First-principles data

Formula & Symmetry & Case & measured & Method & Remark & Result \\
\hline
Zr3Pd2Ni2Bi2P2 & Pm & - & - & PET-OMat-S (machine-learned potential) & - & shear modulus (Hill average) 41.69 GPa; Young's modulus (Hill average) 110.8 GPa; Poisson's ratio (Hill average) 0.328; longitudinal speed of sound in a polycrystal 4.302 km/s; transverse speed of sound in a polycrystal 2.176 km/s; elastic Debye temperature 274.2 K \\
C1 O2 & Pnma & Pna2_1 starting structure & - & SevenNet-l3i5+D3(BJ) (machine-learned potential) & doubtful: it relaxed to a cell whose proportions differ from the given one's by over 8% & energy relative to the Pnma structure 0.04 meV/atom \\
HgZn5S5Se & P3m1 & - & - & WC & - & formation energy -0.67 eV per atom \\
Cu4 P3 Sr1 & P4/mmm & - & - & PET-OMat-S (machine-learned potential) & - & bulk modulus 95 GPa \\
Pt2 S4 Se2 Sn1 & P3m1 & (0001) biaxial strain, ε = +0.75% & - & HSE06+D3 & - & strain normal to the (0001) plane -1.253 % \\
Pt7 Ti1 & P$\bar{6}$m2 & - & - & HSE06 hybrid DFT & - & bulk modulus 265 GPa \\
Ga1 Ni1 Sc1 & P$\bar{6}$2m & - & - & BEEF-vdW & - & formation energy -0.65 eV per atom \\
C$_{32}$H$_{34}$N$_2$O$_2$S$_2$ & P$\bar{1}$ & - & volume 9.44 Å³/atom (173 K, diffraction) & r²SCAN+D3(BJ) & - & volume 9.0 Å³ per atom \\
Co3 Mo2 & R$\bar{3}$m & - & - & EAM (force field) & - & lowest optical phonon at the zone centre (negative if imaginary) 157.2 cm⁻¹ \\
Rb3 Se1 Te3 V1 & R3m & - & - & DFT-LDA & - & electron effective mass 0.99 electron masses \\
NiAu8In5 & Amm2 & - & - & r²SCAN+rVV10 & doubtful: it includes the strain energy of another functional's geometry & formation energy -0.10 eV per atom \\
KScO2 & P63/mmc & at 10 GPa & - & DSH & - & theoretical smallest direct gap 7.741 eV \\
Co1 Fe3 Ir4 & I4/mmm & - & - & v2-sregTM & doubtful & magnetic moment 0.96 μB per atom \\
Ir1 Ni2 Sc4 Zn1 & R$\bar{3}$m & - & - & BEEF-vdW & doubtful: it includes the strain energy of another functional's geometry & formation energy -0.62 eV per atom \\
quaternary Heusler MnRhCoSn & F$\bar{4}$3m & - & saturation moment per atom 1.208 μB (5 K, SQUID magnetometry) & DFT (PBEsol) & - & magnetic moment 1.25 μB per atom \\
Ag2NiAu9 & C2/m & - & - & MACE-MPA-0 (machine-learned potential) & - & volume 17.5 Å³ per atom \\